First-principles data

With HSE06@PBE, we obtain for ordered In$_{0.75}$Ga$_{0.25}$S in Cm (in the unit cell of In$_{3}$GaSe$_{4}$) a calculated E$_{g}$ (direct) of 1.052 eV. In experiments on SnO2 (P42/mnm), the band gap is 3.6 eV (300 K, optical). Calculations on rutile SnO2 in P42/mnm with hybrid DFT (HSE06) yield a calculated E$_{g}$ (direct) of 2.359 eV. With DFT (PBEsol), we obtain for Cu3Au-type Ir$_{3}$Pa ((001) biaxial strain, ε = +1.2%) a density of states N(E) averaged over approximately E$_{F}$ ± 0.2 eV of 0.478 states/eV per atom, a Fermi-surface average of v$_{F}$ of 6.217 10⁵ m/s, an energy difference ΔE with respect to the unstrained lattice of 6.720 meV/atom and an average in-plane normal stress (+ tensile, − compressive) of 5.333 GPa. With DFT (PBE), we obtain for a nanosheet of BiSbTe$_{3}$ (remark: without LO-TO splitting) a highest-frequency Γ mode without LO–TO splitting of 163 cm^-1. Calculations on MoRuSi in F$\bar{4}$3m with r2SCAN+rVV10 (remark: doubtful) yield a density of states N(E) averaged over approximately E$_{F}$ ± 0.2 eV of 0.097 states/eV per atom. With DFT (PBE), we obtain for AsNa$_{3}$Se$_{4}$ in P$\bar{4}$2$_{1}$c a hole effective mass m$_{h}$* harmonically averaged over directions of 0.809 mₑ. Calculations on Cr$_{2}$MoN$_{4}$Nb in P3m1 ((0001) biaxial strain, ε = +1.5%) with DFT (LDA) yield a calculated E$_{gap}$ of 0.00 eV. Calculations on luzonite-type Ga$_{0.75}$Al$_{0.25}$As ((001) biaxial strain, ε = +2.4%) with DFT (r2SCAN) yield an effective mass of electrons of 0.06 mₑ. With vdW-DF-cx, we obtain for ZnGeO3 in R32 (remark: doubtful: it includes the strain energy of another functional's geometry) a formation energy per atom of -1.61 eV atom⁻¹. Calculations on Cd$_{2}$HfO$_{6}$Ti in I4/m with DFT (PBE) yield a hole effective mass m$_{h}$* harmonically averaged over directions of 2.493 mₑ. Calculations on CsPbBrCl2 in P4/mmm (+2.25% uniaxial strain along [001]) with DFT (r2SCAN) yield a hole effective mass m$_{h}$* harmonically averaged over directions of 0.196 mₑ. Calculations on V2CoNiSi8 in R3m with DFT (PBE) yield a density of 4.361 g/cm³, an average distance from each atom to its closest neighbor of 2.356 angstrom, a cell parameter a of 3.650 angstrom, a lattice constant c of 43.98 angstrom and an average distance from the V site to its 8 nearest neighbors of 2.560 angstrom.